DFT results

[HISS+SOC] Bi2Te3-type In2Te3 [R-3m, rhombohedral]: computed energy band gap = 0.00 eV [measured: In2Te3 (F-43m): band gap 1.2 eV]
[LDA] orthorhombic PtSi4 [Ccce, orthorhombic], under 7.5 GPa pressure: density of states within about 0.2 eV of the Fermi energy = 0.107 states/eV per atom
[r2SCAN] trigonal PbGeSi [P-3m1, trigonal]: density = 6.406 g/cm3, ⟨dNN⟩ = 2.508 Å, lattice constant a = 3.784 Å, unit-cell parameter c = 12.88 Å, average Pb-site bond length (4 nearest neighbors) = 3.541 Å
[LDA] Pd5CuP [P4/mmm]: formation enthalpy = -0.31 eV/atom
[PET-OMat-S (machine-learned potential)] orthorhombic TaCo2Pd [Pmmn, orthorhombic]: formation enthalpy = -0.20 eV/atom
[HSE06] hexagonal ZrNbGaC [P-6m2, hexagonal], P-6m2 ordering, 0% unlike pairs (remark: doubtful: it includes the strain energy of another functional's geometry): formation enthalpy = -0.76 eV/atom
[rev-vdW-DF2] trigonal PtSeTe [P3m1, trigonal]: lattice constant a = 3.947 Å, unit-cell parameter c = 5.043 Å, density = 9.804 g/cm3, ⟨dNN⟩ = 2.627 Å
[PET-OMat-S (machine-learned potential)] monoclinic ScNb2O6 [P21, monoclinic], +1% [100] uniaxial strain: atomic volume = 12.3 Å³ per atom
[PET-OMat-S (machine-learned potential)] rhombohedral TiCuB [R-3m, rhombohedral]: formation enthalpy = -0.45 eV/atom
[r2SCAN] NpAsTe [P4/nmm], +2% uniaxial strain along [001]: atomic volume = 25.9 Å³ per atom
[PBEsol] orthorhombic Co3Si [Cmcm, orthorhombic]: polycrystalline longitudinal sound velocity = 7.174 km s⁻¹, aggregate shear-wave velocity VS = 3.972 km s⁻¹, θD from elastic constants = 604.8 K
[HSE06] tetragonal Pd4Ir4Si3Ge [I4mm, tetragonal]: computed energy band gap = 0.00 eV
[HSE06] tetragonal MgLa2Li3Al4 [P-4m2, tetragonal], lattice parameters set to MgLa2Zn3Al4 values: bulk modulus B = 59 GPa
[PBEsol] cubic K2TaCl6 [Fm-3m, cubic], (110) in-plane biaxial strain of +1%: density of states within about 0.2 eV of the Fermi energy = 0.908 states/eV per atom, strain energy = 0.033 meV/atom, mean in-plane stress σ∥ (positive = tensile) = 0.319 GPa
[MACE-MPA-0 (machine-learned potential)] tetragonal Sr2CaRuO6 [I4/m, tetragonal], (001) in-plane biaxial strain of -1.6%: atomic volume = 13.8 Å³ per atom
[PET-OMat-S (machine-learned potential)] hexagonal CrP2 [P63/mmc, hexagonal] (remark: without LO-TO splitting): highest optical phonon frequency at Γ = 550 cm⁻¹
[EAM (force field)] Pd4Cu5 [Immm]: bulk modulus B = 145 GPa
[r2SCAN+rVV10] hexagonal Hf4Ni3 [P6/mmm, hexagonal]: atomic volume = 16.0 Å³ per atom
[r2SCAN] tetragonal TaMoN [P4/nmm, tetragonal], under 3 GPa pressure: atomic volume = 12.3 Å³ per atom [measured: TaMoN (P4/nmm) at ambient pressure: volume 12.34 Å³/atom (diffraction)]
[rVV10] triclinic C16H10HgN4O2 [P-1, triclinic]: computed Eg (direct) = 1.810 eV
[OFR2] Hf2CrNi [P4/mmm]: atomic volume = 15.7 Å³ per atom
[r2SCAN+SOC] tetragonal ScAuSn5 [P4/mmm, tetragonal] (remark: doubtful: it includes the strain energy of another functional's geometry): formation enthalpy = -0.05 eV/atom
[PET-OMAD-S (machine-learned potential)] cubic MgCdGe [F-43m, cubic], +2.25% [111] uniaxial strain: strain energy = 2.216 meV/atom, tension-positive uniaxial stress = 1.507 GPa
[PBEsol] monoclinic KH2PO3Se [Cm, monoclinic]: static dielectric constant κ = 6.9
[PBEsol] rhombohedral Sc3In3TiSe8 [R-3m, rhombohedral]: formation enthalpy = -1.17 eV/atom
[PET-OMAD-S (machine-learned potential)] rhombohedral Li3LaAg4 [R-3m, rhombohedral]: wavenumber of the lowest-lying optical phonon at the Brillouin zone centre (negative if imaginary) = 49.01 cm⁻¹
[MACE-MPA-0 (machine-learned potential)] monoclinic Mg3ZnGe8O20 [Pm, monoclinic]: formation enthalpy = -1.96 eV/atom
[GLLB-SC] tetragonal MgGeAs2 [I-42d, tetragonal], under 0.5 GPa pressure: average electron effective mass = 0.11 m0
[HSE06] rhombohedral LaAlS3 [R-3c, rhombohedral]: computed energy band gap = 2.21 eV
[PET-OMAD-S (machine-learned potential)] hexagonal Pd2Si [P-62m, hexagonal], (10-10) in-plane biaxial strain of -1%: strain energy = 1.415 meV/atom, mean in-plane stress σ∥ (positive = tensile) = -1.755 GPa
[r2SCAN+D3(BJ)] monoclinic In2Sb2Se3Te3 [P2/m, monoclinic]: average In-site bond length (6 nearest neighbors) = 2.962 Å
[SCAN+rVV10] Ti7Cr6 [R-3m] (remark: doubtful: it includes the strain energy of another functional's geometry): formation enthalpy = 0.12 eV/atom